Computed values

[PBEsol] InAlO3 (space group R32), +0.8% biaxial strain in the (11-20) plane: strain normal to the (11-20) plane = -0.658 %
[PBE] HfN (space group F-43m): volume = 15 Å³/atom; vs experiment: HfN (Fm-3m): volume 11.53 Å³/atom (diffraction)